DFT results

Compound & Symmetry & Case & observed & Functional & Cell volume per atom [A^3/atom] \\
\hline
Pr-Co-Al compound PrCoAl4 & No. 51 & - & - & r2SCAN & 17.7 \\
Zr8N7 & C2/m & - & - & PBEsol & 12.6 \\
Mg-Cu compound Mg9Cu4 & No. 139 & - & - & r2SCAN & 17.9 \\
Cu2GeTeS2 & Imm2 & - & - & r2SCAN & 20.9 \\
Zr2AlN (zirconium aluminum nitride) & No. 194 & - & - & r2SCAN+rVV10 & 16.3 \\
SrZrSi2O7 & No. 14 & - & volume 13.28 Å³/atom (295 K, diffraction) & r2SCAN+rVV10 & 13.2 \\
NaInSe2 (sodium indium selenide) & No. 166 & - & volume 23.79 Å³/atom (diffraction) & r2SCANh & 24.0 \\
Mg-Zr compound MgZr3 & No. 221 & - & - & r2SCAN & 22.5 \\
TaCo2Al5 & I4/mmm & - & - & r2SCAN & 13.5 \\
ScCoSi3 (scandium cobalt silicide) & No. 65 & - & - & r2SCAN & 15.1 \\
Pd5SiSb & No. 123 & - & - & r2SCAN & 15.8 \\
alpha-GaPO4 & - & - & volume 12.74 Å³/atom (293 K, diffraction) & HSE06 & 13.3 \\
Y7Sn3C2 (yttrium tin carbide) & No. 139 & - & - & r2SCAN & 25.0 \\
Zn7Ni8SnO16 & R-3m & - & - & HSE06 & 9.8 \\
RuB2 (ruthenium boride) & No. 59 & - & volume 8.97 Å³/atom (diffraction) & r2SCAN & 9.0 \\
Cd32S32F & P-43m & no spin & - & r2SCAN & 20.2 \\